Computed values

ordered CaZn₀.₅Cd₀.₅Si [No. 12] by PBEsol -> bulk modulus 54 GPa
Nb₆GePt [No. 200] by PBEsol -> formation energy -0.36 eV/atom
indium monophosphide (InP) [No. 87], at p = 1 GPa by SOGGA -> density of states within about 0.2 eV of the Fermi level 0.375 states/eV per atom
A15 SnTa₃, (001) biaxial strain, ε_∥ = -3.6%, ε_⊥ = 0 by r²SCAN -> mean distance to the nearest neighbour 2.631 Å, shortest distance from Sn to its first shell of neighbours 2.863 Å, longest distance from Sn to its first shell of neighbours 2.929 Å
δ′-dititanium nitride [No. 141] by PBEsol -> formation energy -1.45 eV/atom; vs measured: Ti2N (P42/mnm): formation enthalpy = -397.4 kJ/mol (handbook value quoted as experimental)
La2PtGa [P4/mmm] by TM -> formation energy -0.74 eV/atom
Ga2In2Te5Se [Cm] by HSE06+D3(BJ) -> volume 29.2 Å³/atom
Zn₂Mg₃Ag [No. 38] by PBEsol+D3(BJ) -> density of states within about 0.2 eV of the Fermi level 0.233 states/eV per atom
Zr2SnS3Se3 [P3m1] by LDA (remark: doubtful: it includes the strain energy of another functional's geometry) -> formation energy -1.13 eV/atom
ordered Pb₂HgSe₁.₅Te₁.₅ [No. 8] by r²SCAN (remark: doubtful: it includes the strain energy of another functional's geometry) -> formation energy -0.37 eV/atom
GaAlLaCaSi₂ [No. 12] by HSE06 -> calculated band gap 0.00 eV
Ni₇Ir [No. 225] by PBEsol -> bulk modulus 244 GPa